Simulation summary

Compound	Symmetry	Case	Functional	Result	expt.
GaAlO3	#148	(0001) surface, slab thickness = 17.7 Å	HSE06@PBE	calculated band gap 5.60 eV	GaAlO3 (alloy, R-3c): band gap 6.45 eV (film, XPS energy-loss onset)
Al3NO3	#166	Si-for-N substitution (SiN), on 1 of 4 sublattice sites	GGA-PBE	calculated gap between the highest occupied and lowest unoccupied levels 0.000 eV	-
fct iron platinum	-	(110) surface, slab thickness = 9.5 Å	GGA-PBEsol	surface energy 2.53 J/m²	-
gallium	#64	(010) surface, slab thickness = 7.6 Å	GGA-PBE	DOS within ~0.2 eV of EF 0.406 states/eV per atom	-